Q: What does MEAM (force field) give for AlFe$_7$ (I4/mmm)?
A: The shear modulus (Hill average) is 81.41 GPa, the Young's modulus (Hill average) is 208.8 GPa, the elastic constant C11 is 284.6 GPa, the elastic constant C12 is 63.69 GPa, the elastic constant C13 is 129.1 GPa and the elastic constant C33 is 225.9 GPa.

Task: estimate the DFT-PBEsol result for MgSiO$_3$ (magnesium metasilicate) (P2$_1$/c) (+3% biaxial strain in the (100) plane, other dimensions held).
Answer: lowest optical phonon at the zone centre (negative if imaginary) 53.41 cm⁻¹

Q: What does DFT-r2SCAN give for PdCo$_2$CrN (P4/mmm) (+2.4% uniaxial strain along [001], other dimensions held) (remark: doubtful: two programs disagree under PBEsol)?
A: The density of states within about 0.2 eV of the Fermi level is 0.724 states/eV per atom, the spin polarisation near the Fermi level is -6.13 %, the largest spin moment on one atom is 2.983 μB, the energy relative to the unstrained cell is 3.033 meV/atom and the uniaxial stress, positive in tension is 3.936 GPa.

Q: What does optB88-vdW give for AlB2-type tantalum diboride (P6/mmm)?
A: The volume is 9 Å³ per atom.
In experiments on it, the volume is 8.81 Å³/atom (diffraction).

Task: estimate the DFT-PBEsol result for AlGaIr$_4$Ni$_2$ (P4/mmm).
Answer: elastic constant C11 435.1 GPa, elastic constant C12 101.5 GPa, elastic constant C13 242.1 GPa, elastic constant C33 295.8 GPa, elastic constant C44 167.3 GPa and Poisson's ratio (Hill average) 0.355

Q: What does PET-OMat-S (machine-learned potential) give for YAB (Al$_3$YB$_4$O$_{12}$) (R32)?
A: The volume is 9 Å³ per atom.
In experiments on it, the volume is 9.02 Å³/atom (diffraction).

Task: estimate the DFT-r2SCAN result for Sn$_3$Gd (P4/mmm) (-1% uniaxial strain along [110]).
Answer: calculated band gap 0.0 eV

Task: estimate the DFT-PBEsol result for Ag$_2$Pd$_5$Se (I4mm).
Answer: bulk modulus 144 GPa

Q: What does HSEsol give for ZnPt$_6$Sc (P4/mmm)?
A: The lowest optical phonon at the zone centre (negative if imaginary) is 86.47 cm⁻¹.

Q: What does DFT (LDA) give for AlCo$_2$Fe$_2$ (R$\bar{3}$m)?
A: The lowest optical phonon at the zone centre (negative if imaginary) is 221.2 cm⁻¹.

Task: estimate the PET-OMAD-S (machine-learned potential) result for Ag$_3$PS$_4$ (silver orthothiophosphate) (Pmn2$_1$) (+2.25% shear strain between [001] and [010]).
Answer: energy relative to the unstrained cell 0.433 meV/atom and shear stress 0.278 GPa

Task: estimate the vdW-DF result for TiPd2O6 (P-31m) (remark: doubtful).
Answer: mean electron effective mass 0.70 electron masses

Task: estimate the AM05 result for VNbN (P4/nmm).
Answer: volume 11 Å³ per atom

Q: What does DFT-r2SCAN give for TiMoCo (P3m1)?
A: The volume is 14 Å³ per atom.

Task: estimate the DFT-r2SCAN result for SnPb$_3$S$_4$ (Cmmm).
Answer: volume 26 Å³ per atom

Q: What does DFT (LDA) give for Ga5AlN3As3 (P3m1) (+2.4% biaxial strain in the (0001) plane)?
A: The density of states within about 0.4 eV of the Fermi level is 0.106 states/eV per atom.

Q: What does DFT-PBEsol give for Co$_2$Rh$_5$Mn (I4/mmm)?
A: The net magnetic moment is 0.7 μB per atom.

Q: What does PBEsol+SOC give for InBAsSb (P4/mmm)?
A: The density of states within about 0.2 eV of the Fermi level is 0.474 states/eV per atom and the mean Fermi velocity is 9.736 10⁵ m/s.

Q: What does DFT-PBEsol give for CaSrSe$_4$ (P4/nbm)?
A: The mean electron effective mass is 0.38 electron masses.

Q: What does r2SCAN+rVV10 give for YLaO$_2$Te (I4mm)?
A: The hole mass (harmonic mean over directions) is 0.489 m_e.

Task: estimate the vdW-DF2 result for Mo$_3$Cr (Fm$\bar{3}$m) (at 5 GPa).
Answer: density of states within about 0.2 eV of the Fermi level 0.634 states/eV per atom, shear modulus (Hill average) 105.6 GPa, Young's modulus (Hill average) 276.7 GPa, elastic constant C11 424.3 GPa, elastic constant C12 152.3 GPa and elastic constant C44 89.08 GPa

Q: What does PET-OMAD-S (machine-learned potential) give for GaAgClBr$_3$ (P1)?
A: The bulk modulus is 6 GPa.

Task: estimate the MS0 result for CuSbF6 (P-31c) (remark: doubtful: it includes the strain energy of another functional's geometry).
Answer: formation energy -2.0 eV per atom

Task: estimate the MACE-MPA-0 (machine-learned potential) result for Al$_3$CuP$_2$Te$_2$ (P$\bar{4}$m2).
Answer: elastic constant C44 34.70 GPa, Poisson's ratio (Hill average) 0.316, longitudinal speed of sound in a polycrystal 5.123 km/s, transverse speed of sound in a polycrystal 2.657 km/s and elastic Debye temperature 306.2 K